Task: estimate the WC result for Mg₂Ag₂CS [P4mm, no. 99] (with the lattice vectors of Na₂Mg₂CS).
Answer: theoretical lowest direct bandgap 0.401 eV

Q: What does PBE+D3(BJ) give for ordered NbSe₀.₅Te₁.₅ [P3m1, no. 156]?
A: The enthalpy of formation is -0.52 eV atom⁻¹.

Task: estimate the PET-OMat-S (machine-learned potential) result for rock salt PbTe [Fm3̄m, no. 225].
Answer: shear modulus (VRH average) 17.68 GPa, E_VRH 45.80 GPa, elastic stiffness constant C11 90.25 GPa, elastic stiffness constant C12 10.86 GPa, elastic stiffness constant C44 9.56 GPa and Poisson's ratio νH in the Hill approximation 0.295
Experimentally, it has a shear modulus of 21.1 GPa (rock salt, ultrasonic sound velocity), a Young's modulus of 56 GPa (cubic, polycrystal, 293 K, isotropic average from single-crystal data), a C11 of 105.3 GPa (single crystal, 300 K), a C12 of 7.64 GPa (altaite, 298 K), a C44 of 13.43 GPa (altaite, 298 K) and a Poisson's ratio of 0.28 (300 K, from measured sound speeds, ultrasonic pulse-echo).

Q: What does PBEsol give for Zn₅MgSe₃Te₃ [P3m1, no. 156]?
A: The atomic volume is 25.9 Å3/atom.

Q: What does optB86b-vdW give for Pb4AlRuTa2O12 [I4/mmm]?
A: The largest atomic spin magnetic moment is 0.746 μ_B.

Task: estimate the GW (G₀W₀@PBE) result for PdCs₂C₂ [P3̄m1, no. 164].
Answer: theoretical lowest direct bandgap 2.458 eV

Task: estimate the PET-MAD-S 1.6 (machine-learned potential) result for ordered ZnGe₀.₅Si₀.₅N₂ [Pc, no. 7].
Answer: atomic volume 10.8 Å3/atom

Task: estimate the PBE result for Cu₁₀ScSr [P6/mmm, no. 191] (-1.5% [0001] uniaxial strain).
Answer: avg. transverse strain εT 0.487 %